Computed values

PET-OMAD-S (machine-learned potential) run on ZnSiO3 (R32) (remark: without LO-TO splitting) finished: highest zone-center phonon = 793 cm⁻¹
LDA run on In3GaSb4 (P-43m) finished: volume = 32.3 Å³ per atom
HSE06 run on Ga5AlAs2Sb4 (P3m1) (remark: doubtful: the gap is so narrow that the bands may be inverted) finished: electron effective mass = 0.04 electron masses
PET-OMat-S (machine-learned potential) run on Ba2LuAsO6 (Fm-3m) finished: volume = 13.8 Å³ per atom
BEEF-vdW run on N (P63/mmc) finished: volume = 22.0 Å³ per atom
PBEsol run on MgCd7SSe7 (P3m1) finished: electron effective mass = 0.08 electron masses
CHGNet 0.3.0 (machine-learned potential) run on SnSi3Ge4 (P3m1), at 0.5 GPa (remark: without LO-TO splitting) finished: highest zone-center phonon = 302 cm⁻¹
r2SCAN run on Cs2ScInBr6 (R-3) (remark: doubtful) finished: hole mass (harmonic mean over directions) = 0.666 m_e
r2SCAN run on Ba2Hf3S8 (C2/m) finished: volume = 27.3 Å³ per atom
PET-OMAD-S (machine-learned potential) run on AgInS2 (P3m1) finished: elastic constant C44 = 11.78 GPa, Poisson's ratio (Hill average) = 0.392, longitudinal speed of sound in a polycrystal = 4.045 km/s, transverse speed of sound in a polycrystal = 1.706 km/s, elastic Debye temperature = 208.0 K; vs lab value: AgInS2 (chalcopyrite, I-42d): Debye temperature 201 K
r2SCAN run on NaRhS2 (P-3m1), -1% uniaxial strain along [11-20] (remark: without LO-TO splitting) finished: highest zone-center phonon = 328 cm⁻¹
Stillinger-Weber (force field) run on ZnS (P3m1) (remark: without LO-TO splitting) finished: highest zone-center phonon = 473 cm⁻¹; vs lab value: ZnS (F-43m): highest zone-centre phonon 277 cm⁻¹ (Raman scattering at room temperature)
r2SCAN run on Hf2WIn (P4/mmm) finished: density = 13.63 g/cm³, mean distance to the nearest neighbour = 2.918 Å, lattice constant a = 3.448 Å, lattice constant c = 6.716 Å, mean distance from the W site to its 8 nearest neighbours = 2.873 Å
HSE06 run on B1 CsBr finished: calculated band gap = 5.37 eV; vs lab value: CsBr (Pm-3m): band gap 7.3 eV
rVV10 run on MoO3-II (P21/m), +1.5% uniaxial strain along [001] finished: volume = 13.1 Å³ per atom; vs lab value: unstrained MoO3 (Pnma): volume 12.69 Å³/atom (diffraction)
HSE06 run on MgScAuPt (P4mm) finished: calculated band gap = 0.00 eV
rigid-ion Morse (force field) run on SrCu2O2 (I41/amd), +0.5% biaxial strain in the (001) plane (remark: doubtful: it relaxed to a cell whose proportions differ from the given one's by over 8%) finished: energy relative to the unstrained cell = 0.197 meV/atom, mean in-plane stress, positive in tension = 0.459 GPa
SevenNet-l3i5+D3(BJ) (machine-learned potential) run on LaYCu2O4 (P-3m1) finished: bulk modulus = 110 GPa
PBEsol run on LiCN (Pmmn) finished: calculated smallest direct gap = 4.720 eV
PBEsol run on Ge6S2Se3Te (C2/m) finished: density = 5.516 g/cm³, mean distance to the nearest neighbour = 2.666 Å, lattice constant a = 17.15 Å, lattice constant b = 3.918 Å, lattice constant c = 7.948 Å, β of the conventional cell = 103.0 °
LAK run on Cs2Li4Br3Cl3 (I222) finished: volume = 27.5 Å³ per atom
r2SCAN run on Ge3Si2C (P3m1), +1.6% biaxial strain in the (11-20) plane finished: density of states within about 0.2 eV of the Fermi level = 0.062 states/eV per atom, energy relative to the unstrained cell = 6.162 meV/atom, mean in-plane stress, positive in tension = 3.313 GPa
mBEEF run on yavapaiite-type SrGeP2O8 (C2/m) finished: volume = 12.4 Å³ per atom; vs lab value: SrGeP2O8 (C2/c): volume 12.17 Å³/atom (293 K, diffraction)
optPBE-vdW run on BaLaTi2O6 (P4/mmm) finished: density of states within about 0.2 eV of the Fermi level = 0.291 states/eV per atom
PBEsol run on ZrAuGa (P63/mmc) finished: calculated band gap = 0.00 eV
HSE06 run on YPd2Al (P63/mmc), +1.12% shear strain between [11-20] and [1-100] finished: density of states within about 0.2 eV of the Fermi level = 0.461 states/eV per atom, energy relative to the unstrained cell = 0.064 meV/atom, shear stress = 0.198 GPa
LDA run on La3GeS2 (Immm) finished: calculated band gap = 0.00 eV
PBEsol run on WMo (P21/m) finished: volume = 15.5 Å³ per atom
r²SCAN+rVV10 run on VNbC2 (Pmm2) finished: formation energy = -0.17 eV per atom
r2SCAN run on CaNbSbO6 (Cm) finished: mean distance from Nb to its 6 nearest neighbours = 2.017 Å, mean distance from Sb to its 6 nearest neighbours = 2.002 Å
HISS+SOC run on Tl2ThSnS4 (P2/m) finished: volume = 27.9 Å³ per atom
r2SCAN run on KLaSe2 (P-3m1) finished: lowest optical phonon at the zone centre (negative if imaginary) = 70.71 cm⁻¹, mean lattice thermal conductivity at 300 K = 3.076 W/(m K), lattice thermal conductivity across the c axis at 300 K = 3.973 W/(m K), lattice thermal conductivity along the c axis at 300 K = 1.284 W/(m K), mean lattice thermal conductivity at 300 K with a single isotope of each element = 3.115 W/(m K)